{"compound": "tetragonal selenious anhydride", "space_group": "P4_2/mbc", "system": "at 1.5 GPa", "experimental value": "SeO2 (P42/mbc) at ambient pressure: volume 14.75 Å³/atom (286 K, diffraction)", "method": "PET-OMat-S+D3(BJ) (machine-learned potential)", "volume [A^3/atom]": 14}
{"compound": "HfO2", "space_group": "Pca21", "system": "-0.75% uniaxial strain along [001]", "experimental value": "unstrained HfO2 (P21/c): volume 11.53 Å³/atom (diffraction)", "method": "HSE06", "volume [A^3/atom]": 11}
{"compound": "trigonal MnNi3Al2", "space_group": "P-3m1", "method": "PBEsol", "volume [A^3/atom]": 12}
{"compound": "trigonal CaPb2Te3", "space_group": "P-3m1", "method": "PBEsol", "volume [A^3/atom]": 33}
{"compound": "monoclinic Ba2Cu2Cd2O5", "space_group": "C2/m", "method": "r²SCAN+D3(BJ)-ATM", "volume [A^3/atom]": 15}
{"compound": "cubic VInF3", "space_group": "Pm-3m", "method": "r²SCAN", "volume [A^3/atom]": 15}
{"compound": "cubic columbium", "space_group": "Im-3m", "system": "+1.6% isotropic strain within the (110) plane", "experimental value": "unstrained Nb (Im-3m): volume 18.56 Å³/atom (diffraction)", "method": "r²SCAN", "volume [A^3/atom]": 18}
{"compound": "orthorhombic Pd2AgAuZn", "space_group": "Cmcm", "method": "PET-OMat-S (machine-learned potential)", "volume [A^3/atom]": 16}
{"compound": "tetragonal MgBeZn2Se4", "space_group": "I-42m", "method": "PBEsol", "volume [A^3/atom]": 22}
{"compound": "rhombohedral CaZnPH", "space_group": "R-3m", "method": "PBEsol", "volume [A^3/atom]": 16}
{"compound": "tetragonal LuPd5Al4", "space_group": "P4/mmm", "method": "r²SCAN+SOC", "volume [A^3/atom]": 15}
{"compound": "rhombohedral Pb4CdS2Se3", "space_group": "R3m", "system": "at 4 GPa", "method": "PBEsol", "volume [A^3/atom]": 25}